First-principles data

## NiCu4 (C2/m), -3% biaxial strain in the (001) plane
PBE results
V/N: 11.4 Å³ per atom

## rutile NbO2
SevenNet-l3i5 (machine-learned potential) results
V/N: 12.2 Å³ per atom
expt.: NbO2 (I41/a): volume = 11.69 Å³/atom (diffraction)